MS-PBEl predicts that HfPd intermetallic in P4/nmm has a volume per atom of 17.9 Å3/atom.

PBEsol gives Pd$_{2}$RhY$_{2}$LaSi$_{3}$ in Amm2 a volume per atom of 18.6 Å3/atom.

r2SCAN+D4 gives B$_{4}$As$_{3}$P in P$\bar{4}$3m a volume per atom of 13.0 Å3/atom.

LDA gives half-Heusler NiYSb (under biaxial strain of +1.6% in the (001) plane) a volume per atom of 20.5 Å3/atom. Experiment gives unstrained NiYSb (F-43m) a volume of 20.96 Å³/atom (diffraction).

rigid-ion Morse (force field) gives cubic spinel cobalt ferrite (under an applied pressure of 6 GPa) a volume per atom of 10.0 Å3/atom.

r²SCAN gives the barium lead zirconium oxide Ba$_{2}$PbZr$_{3}$O$_{9}$ in C2 (under biaxial strain of +2.4% in the (100) plane) a volume per atom of 15.3 Å3/atom.

r2SCAN+D3(BJ) predicts that Sb$_{3}$Ga$_{3}$N$_{5}$As in P3m1 (under biaxial strain of +0.5% in the (0001) plane) has a volume per atom of 17.5 Å3/atom.

PBEsol predicts that AuInSe2 in R-3m has a volume per atom of 21.6 Å3/atom.

MACE-MPA-0 (machine-learned potential) predicts that ordered Pb$_{2}$Cu$_{2}$Te$_{0.5}$S$_{0.5}$Se$_{2}$ in P$\bar{1}$ (under biaxial strain of -1.2% in the (100) plane) has a volume per atom of 24.3 Å3/atom.

LDA gives Sr$_{4}$PBiO in I4mm a volume per atom of 27.7 Å3/atom.

vdW-DF2 gives PbSe (lead(II) selenide) in I4/mmm a volume per atom of 36.1 Å3/atom. In experiments on PbSe (Fm-3m), the volume is 28.45 Å³/atom (120 K, diffraction).

PBEsol gives blue gold (In$_{2}$Au) (under biaxial strain of -1.5% in the (110) plane) a volume per atom of 23.1 Å3/atom. As measured, unstrained In2Au (Fm-3m) has a volume of 22.91 Å³/atom (diffraction).

MACE-MPA-0 (machine-learned potential) predicts that Sb$_{3}$GaN$_{4}$ in P3m1 (remark: doubtful: it relaxed to a cell whose proportions differ from the given one's by over 8%) has a volume per atom of 20.9 Å3/atom.

HSE06 predicts that Zn$_{6}$MgS$_{6}$Se in R3m (under an applied pressure of 1 GPa) has a volume per atom of 20.5 Å3/atom.

SevenNet-l3i5 (machine-learned potential) predicts that the rubidium lanthanum bismuth sulfide Rb$_{2}$LaBiS$_{4}$ in P2/m (under an applied pressure of 1 GPa) has a volume per atom of 29.5 Å3/atom.

MACE-MPA-0 (machine-learned potential) predicts that the silver gold indium oxide AgAu$_{3}$In$_{4}$O$_{8}$ in R$\bar{3}$m has a volume per atom of 15.6 Å3/atom.

r2SCANh predicts that ordered Cd$_{0.2}$Hg$_{0.8}$Se$_{0.2}$Te$_{0.8}$ in Imm2 has a volume per atom of 33.8 Å3/atom.

r²SCAN predicts that Y$_{3}$SiN in Cmcm (under biaxial strain of +0.5% in the (001) plane) has a volume per atom of 21.1 Å3/atom.

r²SCAN gives AuTi$_{4}$AsP$_{2}$ in P$\bar{6}$m2 a volume per atom of 16.7 Å3/atom.

PET-OMat-S (machine-learned potential) predicts that ZrBi$_{2}$ intermetallic in Pnma has a volume per atom of 27.3 Å3/atom.

r²SCAN predicts that SnPb$_{2}$SrTe$_{3}$S in Pm has a volume per atom of 33.7 Å3/atom.

r²SCAN predicts that Al8PAs5Sb2 in R3m (-1% biaxial strain in the (11-20) plane) has a volume per atom of 23.8 Å3/atom.

SevenNet-l3i5 (machine-learned potential) predicts that Fe4UC4 in I4/m, tetragonal has a volume per atom of 10.0 Å3/atom.

rVV10 gives C8H6N2O2Te4 in P-1 (-2% biaxial strain in the (010) plane) a volume per atom of 14.2 Å3/atom.

PET-OMAD-S (machine-learned potential) gives Ge$_{3}$Si$_{6}$C in R3m a volume per atom of 18.6 Å3/atom.

r2SCAN+SOC gives the strontium gold antimonide Sr$_{4}$Au$_{3}$Sb in I4/mmm (under biaxial strain of -2% in the (001) plane) a volume per atom of 28.3 Å3/atom.

PBEsol predicts that the zirconium titanium platinum silicide ZrTi$_{2}$PtSi$_{4}$ in Pm has a volume per atom of 15.4 Å3/atom.

N12 gives VO (vanadium(II) oxide) in R$\bar{3}$m (initialized in the R$\bar{3}$m phase) a volume per atom of 8.5 Å3/atom. In the lab, VO (Fm-3m) shows a volume of 8.57 Å³/atom (diffraction).

PBEsol predicts that Fe$_{3}$Ni intermetallic in Immm (under an applied pressure of 2 GPa) has a volume per atom of 11.0 Å3/atom.

PBEsol gives MgSn$_{3}$ intermetallic in Pm$\bar{3}$m a volume per atom of 25.0 Å3/atom.

PBEsol gives ScFe2AlO6 in P4/mmm a volume per atom of 9.9 Å3/atom.

WC predicts that TaCo$_{2}$Ga intermetallic in P4/mmm has a volume per atom of 12.9 Å3/atom. Experimentally, TaCo2Ga (Fm-3m) has a volume of 12.99 Å³/atom (diffraction).